PBEsol run on ordered HfGe0.5Si0.5O4 in Pmmm, no. 47 finished: mh* (harmonic average over directions) = 2.259 m_e
MACE-MPA-0 (machine-learned potential) run on LaPdIn2 in Cmmm, no. 65 (remark: doubtful: it relaxed to a cell whose proportions differ from the given one's by over 8%) finished: volume = 25.7 Å^3/atom [lab value: LaPdIn2 (Cmcm): volume = 23.24 Å³/atom (diffraction)]
PBE run on Sb2S3, two-dimensional (2D) nanosheet, +2.4% biaxial strain in its plane finished: ⟨dNN⟩ = 2.519 Å, thickness t measured between outermost atomic centres = 6.457 Å, smallest first-neighbour distance of antimony = 2.492 Å, maximum distance from Sb to its first-shell neighbors = 2.819 Å
rigid-ion Morse (force field) run on ordered Mg0.4Zn0.6O in Cm, no. 8 finished: bulk modulus B0 = 139 GPa
PBE+D3 run on ordered Al0.5Ga1.5O3 in R3, no. 146, -2% biaxial strain in the (0001) plane finished: mh* (harmonic average over directions) = 1.368 m_e, energy relative to the unstrained structure = 11.81 meV atom⁻¹, ⟨σ∥⟩ (tension positive) = -10.04 GPa
PBEsol run on Y5Sb3 in P63/mcm, no. 193 finished: lattice parameter a = 8.878 Å, c-axis lattice parameter = 6.234 Å, mass density = 6.321 g/cm^3, ⟨dNN⟩ = 3.050 Å, smallest first-neighbour distance of yttrium = 3.028 Å, maximum distance from Y to its first-shell neighbors = 3.815 Å [lab value: a = 8.889, c = 6.326 Å (powder X-ray diffraction)]
GW (G0W0 from PBEsol) run on ScAl3O6 in R3 finished: calculated lowest direct bandgap = 7.917 eV
r2SCAN run on ordered Hf0.5Zr0.5S2, two-dimensional (2D) nanosheet finished: calculated lowest direct bandgap = 1.581 eV